PBEsol0 run on ordered AlSe₀.₅S₀.₅ in P6̄m2, point defect P_Se, biaxial ε_∥ = -2.25% on (0001), doping level 1/8 (remark: doubtful) finished: theoretical widest gap near the Fermi level = 1.257 eV, net spin moment of the cell = 0.500 μB, largest spin moment on one atom = 0.128 μB
hybrid DFT (HSE06) run on LaAgTa2O7 in I-4m2 finished: theoretical widest gap near the Fermi level = 2.720 eV, theoretical gap between filled and empty levels = 2.720 eV
TPSS run on HfZrO4 in P-4m2, neutral Hf interstitial, 24-atom cell finished: theoretical widest gap near the Fermi level = 2.260 eV, theoretical gap between filled and empty levels = 1.354 eV
DFT (r2SCAN) run on beta-silicon nitride, neutral point defect Oᵢ, 28-site supercell finished: theoretical widest gap near the Fermi level = 4.345 eV, theoretical gap between filled and empty levels = 4.345 eV [experimental value: undoped Si3N4 (amorphous): band gap 5.0 eV (stoichiometric)]
revPBE run on GeSi₁₁ in C2, neutral point defect Hᵢ, 36-site supercell finished: theoretical widest gap near the Fermi level = 0.489 eV, theoretical gap between filled and empty levels = 0.000 eV
hybrid DFT (HSE06) run on YScAlN₃ in P3m1, neutral point defect Al_Sc, 24-site supercell finished: theoretical widest gap near the Fermi level = 1.510 eV, theoretical gap between filled and empty levels = 1.510 eV
PBEsol+D3 run on Ag₄Bi₄Se₇S in R3m, neutral point defect V_Ag (next to 1 S and 5 Se), 32-site supercell finished: theoretical widest gap near the Fermi level = 0.211 eV, theoretical gap between filled and empty levels = 0.000 eV
DFT (PBE) run on Ga₅AlN₆ in P3m1, point defect C_N (site 6 of 6), site fraction 1/18 finished: theoretical widest gap near the Fermi level = 1.786 eV, theoretical gap between filled and empty levels = 0.000 eV
rev-vdW-DF2 run on ordered Sn₀.₅Ge₀.₅S in Pmn2₁, point defect Se_S (next to 3 Sn), site fraction 1/16 finished: theoretical widest gap near the Fermi level = 0.722 eV, theoretical gap between filled and empty levels = 0.722 eV
DFT (r2SCAN) run on In₂Al₂SbPAs₂ in Pm, point defect Mg_In (next to 1 As, 1 P and 2 Sb), 12.5% Mg doping (remark: doubtful) finished: theoretical widest gap near the Fermi level = 0.313 eV
DFT (r2SCAN) run on zinc metasilicate in Imm2, point defect N_O (site 4 of 4), 8.33% N doping finished: theoretical widest gap near the Fermi level = 1.627 eV, theoretical gap between filled and empty levels = 1.129 eV
DFT (r2SCAN) run on MgCdZn₆O₈ in Cm, point defect Al_Zn (site 4 of 4), 5.56% Al doping finished: theoretical widest gap near the Fermi level = 1.326 eV, theoretical gap between filled and empty levels = 0.000 eV
HSE06@PBE run on Hg₃Te₂Br₂ in I2₁3 finished: theoretical widest gap near the Fermi level = 2.784 eV, theoretical gap between filled and empty levels = 2.784 eV [experimental value: band gap 2.7 eV (cubic)]
HSE06@PBE run on silver tetrafluoroaurate in I4/mcm, point defect Na_Ag, site fraction 1/4 (remark: doubtful) finished: theoretical widest gap near the Fermi level = 2.881 eV
DFT (PBEsol) run on ordered Ge₀.₂₅Si₀.₇₅ in R3m finished: theoretical widest gap near the Fermi level = 0.497 eV, theoretical gap between filled and empty levels = 0.497 eV
hybrid DFT (HSE06) run on ordered Mg₀.₂₅Zn₀.₇₅O in P3m1, point defect Sn_Zn (site 1 of 6), 4.17% Sn doping finished: theoretical widest gap near the Fermi level = 1.436 eV, theoretical gap between filled and empty levels = 0.711 eV [experimental value: Mg0.25Zn0.75O (alloy, P63mc): band gap 3.83 eV (film, optical absorption)]
DFT (r2SCAN) run on Zn₇S₄Se₂Te in R3m, point defect In_Zn (site 5 of 7), site fraction 1/21 finished: theoretical widest gap near the Fermi level = 0.463 eV, theoretical gap between filled and empty levels = 0.000 eV
DFT (PBE) run on zirconium(IV) sulfide, nanosheet, biaxially strained in-plane by +1% finished: theoretical widest gap near the Fermi level = 1.296 eV, theoretical gap between filled and empty levels = 1.296 eV
DFT (LDA) run on sulvanite-type Cu3TaS4 in P-43m finished: theoretical widest gap near the Fermi level = 1.861 eV, theoretical gap between filled and empty levels = 1.861 eV [experimental value: band gap 2.75 eV (powder, optical measurement)]
DFT (r2SCAN) run on Sc₅In₂N₇ in R3̄m finished: theoretical widest gap near the Fermi level = 1.157 eV, theoretical gap between filled and empty levels = 1.157 eV
DFT (PBEsol) run on CdZn3S3Te in P3m1, Cl substituting for Te, 1 in 4 finished: theoretical widest gap near the Fermi level = 0.638 eV, theoretical gap between filled and empty levels = 0.000 eV
DFT (LDA) run on SnSi₂Ge₃ in I4̄m2 finished: theoretical widest gap near the Fermi level = 0.241 eV, theoretical gap between filled and empty levels = 0.241 eV
hybrid DFT (HSE06) run on cubic BAs in F-43m finished: theoretical widest gap near the Fermi level = 1.968 eV, theoretical gap between filled and empty levels = 1.968 eV [experimental value: band gap 1.82 eV (zincblende)]
HSE06@PBE run on ordered Ga₀.₅Al₀.₅Sb in P4̄m2 finished: theoretical widest gap near the Fermi level = 1.360 eV, theoretical gap between filled and empty levels = 1.360 eV